First-principles data

tetragonal lead(II) zirconate in P4mm
functional: DFT (r2SCAN)
cell volume per atom: 14.6 Å^3/atom
lab value: PbZrO3 (Pbam): volume = 14.27 Å³/atom (100 K, diffraction)

iron metagermanate clinopyroxene
functional: r2SCAN+U
cell volume per atom: 11.5 Å^3/atom
lab value: volume = 11.36 Å³/atom (diffraction)

tetragonal BeMgS$_{2}$ in I$\bar{4}$2d
functional: DFT (r2SCAN)
cell volume per atom: 18.1 Å^3/atom

cubic dimagnesium iron hexahydride in Fm$\bar{3}$m
functional: DFT (r2SCAN)
cell volume per atom: 7.1 Å^3/atom
lab value: volume = 7.38 Å³/atom (diffraction)

triclinic CrGa$_{2}$S$_{4}$ in P$\bar{1}$
functional: r2SCAN+rVV10
cell volume per atom: 20.1 Å^3/atom

C-type ytterbium pyrosilicate
functional: DFT (r2SCAN)
cell volume per atom: 12.7 Å^3/atom
lab value: volume = 12.62 Å³/atom (diffraction)

magnesium scandium selenide spinel
functional: DFT (r2SCAN)
cell volume per atom: 24.9 Å^3/atom

rhombohedral Rb$_{3}$Sc$_{3}$Te$_{8}$Th in R$\bar{3}$m
functional: r2SCAN+rVV10
cell volume per atom: 36.4 Å^3/atom

SrZnO2 in P3121
functional: DFT (r2SCAN)
cell volume per atom: 15.2 Å^3/atom
lab value: SrZnO2 (Pnma): volume = 13.90 Å³/atom (diffraction)

hexagonal Ba$_{3}$O$_{9}$Ru$_{2}$Zr in P6$_{3}$/mmc
functional: DFT (r2SCAN)
cell volume per atom: 13.9 Å^3/atom
lab value: volume = 13.76 Å³/atom (diffraction)

monoclinic Ba$_{3}$P$_{14}$ in P2$_{1}$/c
functional: DFT (r2SCAN)
cell volume per atom: 25.9 Å^3/atom
lab value: volume = 24.94 Å³/atom (diffraction)

natalyite (NaO$_{6}$Si$_{2}$V)
functional: r2SCAN+U
cell volume per atom: 10.7 Å^3/atom
lab value: volume = 10.70 Å³/atom (diffraction)

pseudowollastonite-type barium metagermanate
functional: DFT (r2SCAN)
cell volume per atom: 18.3 Å^3/atom

orthorhombic O$_{4}$RhScZn in Imma
functional: DFT (r2SCAN)
cell volume per atom: 11.3 Å^3/atom

Na2CO3 in C2/m
functional: DFT (r2SCAN)
cell volume per atom: 11.2 Å^3/atom
lab value: volume = 11.39 Å³/atom (110 K, diffraction)

MnH2CPO6 in C2/m
functional: r2SCAN+U
cell volume per atom: 10.5 Å^3/atom

Sr2Fe3O3S2 in Pbam
functional: DFT (r2SCAN)
cell volume per atom: 14.9 Å^3/atom

triclinic As$_{2}$Co$_{2}$O$_{8}$Sr in P$\bar{1}$
functional: r2SCAN+U
cell volume per atom: 12.8 Å^3/atom
lab value: volume = 12.70 Å³/atom (diffraction)

rhombohedral FeMg$_{2}$O$_{6}$Ru in R3
functional: r2SCAN+U
cell volume per atom: 10.2 Å^3/atom

orthorhombic indium orthoniobate in Pnc2
functional: DFT (r2SCAN)
cell volume per atom: 12.2 Å^3/atom
lab value: InNbO4 (P2/c): volume = 11.96 Å³/atom (diffraction)

trigonal As$_{2}$O$_{6}$Pb in P$\bar{3}$1m
functional: DFT (r2SCAN)
cell volume per atom: 12.7 Å^3/atom

Ca2Mo3O8 in P-1
functional: r2SCAN+U
cell volume per atom: 13.4 Å^3/atom

tetragonal PtZn$_{3}$ in I4/mmm
functional: DFT (r2SCAN)
cell volume per atom: 13.9 Å^3/atom

monoclinic K$_{3}$O$_{4}$Sb in P2/c
functional: DFT (r2SCAN)
cell volume per atom: 16.2 Å^3/atom

cubic Cr$_{4}$MnSe$_{8}$Zn in F$\bar{4}$3m
functional: DFT (r2SCAN)
cell volume per atom: 21.2 Å^3/atom

tetragonal Ag$_{2}$KPS$_{4}$ in I$\bar{4}$2m
functional: DFT (r2SCAN)
cell volume per atom: 22.7 Å^3/atom
lab value: volume = 22.56 Å³/atom (diffraction)

monoclinic MoNbO$_{6}$Sr$_{2}$ in C2/m
functional: r2SCAN+U
cell volume per atom: 13.1 Å^3/atom

Sr2InF7 in P21/c
functional: DFT (r2SCAN)
cell volume per atom: 13.9 Å^3/atom
lab value: volume = 13.81 Å³/atom (diffraction)

orthorhombic AlFe$_{2}$O$_{7}$Sr$_{2}$Y in Ima2
functional: r2SCAN+U
cell volume per atom: 13.4 Å^3/atom

monoclinic BaO$_{8}$P$_{2}$Th in C2/c
functional: DFT (r2SCAN)
cell volume per atom: 13.6 Å^3/atom

cubic scandium(III) fluoride
functional: DFT (r2SCAN)
cell volume per atom: 16.4 Å^3/atom
lab value: volume = 16.15 Å³/atom (300 K, diffraction)

hexagonal GdPPd in P6$_{3}$/mmc
functional: DFT (r2SCAN)
cell volume per atom: 19.2 Å^3/atom